When Ba2ZrPbO6 [C2/m] is calculated with r2SCAN meta-GGA, the computed band gap is 2.64 eV.
When Al2InGaN4 [C2/m, #12] (+1.5% [001] uniaxial strain) is calculated with HSE06 hybrid DFT, the computed band gap is 3.36 eV.
We ran GLLB-SC on ZnTe [P6422, #181] (pressurized to 6 GPa) and found that its computed band gap is 1.16 eV. When ZnTe (F-43m) at ambient pressure is measured, the band gap is 2.26 eV.
When GaIn5P4Sb2 [Cm, #8] (+1.6% biaxial strain parallel to (001)) is calculated with HSE06 hybrid DFT, the computed band gap is 0.44 eV.
We ran PBEsol+SOC on Co2La3N6 [I4/mmm, #139] and found that its computed band gap is 0.00 eV.
When HfSeTe [I212121, #24] is calculated with HSE06 hybrid DFT, the computed band gap is 1.97 eV.
When La2Na2NCl5 [I4/mmm, #139] is calculated with rev-vdW-DF2 (remark: doubtful: the gap is so narrow that the bands may be crossed or inverted), the computed band gap is 0.02 eV.
We ran DFT (PBEsol) on RuTlRbF6 [F-43m, #216] and found that its computed band gap is 0.00 eV.
When GdSc2ZnN [P4/mmm] (at 5 GPa) is calculated with HSE06 hybrid DFT, the computed band gap is 0.00 eV.
When TiBi2CaO6 [R3, #146] (pressurized to 8 GPa) is calculated with DFT (PBEsol), the computed band gap is 2.79 eV.
We ran HISS on HgAgCr4Se8 [F-43m, #216] (tetrahedral spin order) and found that its computed band gap is 0.00 eV.
We ran DFT (PBEsol) on Y3PdNiCuSi3 [P-6] (-1.2% biaxial strain in the (0001) plane) and found that its computed band gap is 0.00 eV.